Q: What does PET-OMAD-S (machine-learned potential) give for Hg2ZnSb2 (space group No. 156) (+1% equibiaxial strain in (0001))?
A: The mean atomic volume is 25.2 Å³/atom.

Q: What does GGA-PBEsol give for TaNbMn2Ni4 (space group P4/mmm) (+1% uniaxial strain along [001], other dimensions held)?
A: The calculated energy gap is 0.00 eV.

As measured, C12H12N2Te2 (P-1) at ambient pressure has a volume of 11.63 Å³/atom (93 K, diffraction).
Task: estimate the rVV10 result for C12H12N2Te2 (space group P-1) (at 1 GPa).
Answer: mean atomic volume 10.6 Å³/atom

Task: estimate the GGA-PBEsol result for YAlO2S (space group No. 99) (remark: without LO-TO splitting).
Answer: highest optical phonon frequency at Γ 633 cm-1

Task: estimate the HSE06 result for Y5ScFe2O2 (space group No. 38) (at the lattice parameters of Y5ScGa2O2).
Answer: calculated energy gap 0.00 eV

Q: What does HSE06+D3(BJ) give for F (space group No. 87)?
A: The calculated min. direct gap is 6.263 eV.

Task: estimate the SevenNet-0 (machine-learned potential) result for Mg4HgO5 (space group I4/m) (remark: without LO-TO splitting).
Answer: highest optical phonon frequency at Γ 571 cm-1

Task: estimate the r²SCAN result for Mn8Sn (space group No. 139) (remark: doubtful: it includes the strain energy of another functional's geometry).
Answer: E_f 0.54 eV atom⁻¹

In the lab, Kr (solid, Fm-3m) at ambient pressure shows a refractive index of 1.367 (at 589 nm, 67 K).
Q: What does BEEF-vdW give for Kr (space group No. 225) (under 4 GPa pressure)?
A: The strong optical absorption onset E_onset at 10 μm⁻¹ is 8.567 eV, the 589 nm reflectivity is 4.876 %, the real part of the complex refractive index at 589 nm is 1.567, the extinction coefficient k at 589 nm is 0.000, the real part of the complex refractive index at 193 nm is 1.718 and the extinction coefficient k at 193 nm is 0.000.

Task: estimate the rVV10 result for C4H8N10O8 (space group No. 2) (+1.5% equibiaxial strain in (001)).
Answer: strain energy per atom 0.413 meV/atom and mean in-plane normal stress in the tension-positive convention 0.460 GPa

Task: estimate the GGA-PBEsol result for BeAg2PbTe4 (space group No. 40).
Answer: mean atomic volume 30.3 Å³/atom

Q: What does r²SCAN+SOC give for Au2GaSn2 (space group No. 36)?
A: The mean atomic volume is 23.9 Å³/atom.